## Ge₂CO₂ in I4̄m2
PBE+D3(BJ) results
cell volume per atom: 12.2 Å³/atom

## SiS2 in P42/nmc
PBE+D3(BJ) results
cell volume per atom: 20.4 Å³/atom
experiment: SiS2 (I-42d): volume 21.34 Å³/atom (diffraction)

## In₂Al₄AsP₅ in P3m1
PET-OMat-S (machine-learned potential) results
cell volume per atom: 23.1 Å³/atom

## ZrMoSi in Fmmm
DFT (PBE) results
cell volume per atom: 16.5 Å³/atom

## Cu3Au-type Pd₃Sn
DFT (PBEsol) results
cell volume per atom: 15.7 Å³/atom
experiment: volume 15.71 Å³/atom (diffraction)

## SrCaHgSn in I-4m2
PET-MAD-S 1.6 (machine-learned potential) results
cell volume per atom: 29.9 Å³/atom

## γ-triphosphorus pentanitride
PET-OMat-S (machine-learned potential) results
cell volume per atom: 9.7 Å³/atom
experiment: volume 9.25 Å³/atom (diffraction)

## ZrMoN₂ in P6̄m2
DFT (PBE) results
cell volume per atom: 11.0 Å³/atom

## Al₄N₂SbP in Pm
r2SCAN meta-GGA results
cell volume per atom: 16.2 Å³/atom

## CdZnSSe in R3m
PET-MAD-S 1.6 (machine-learned potential) results
cell volume per atom: 24.0 Å³/atom

## InGa₂Al₃N₆ in P31m
r2SCAN meta-GGA results
cell volume per atom: 11.5 Å³/atom

## HfSSe in P3m1
DFT-LDA results
cell volume per atom: 22.2 Å³/atom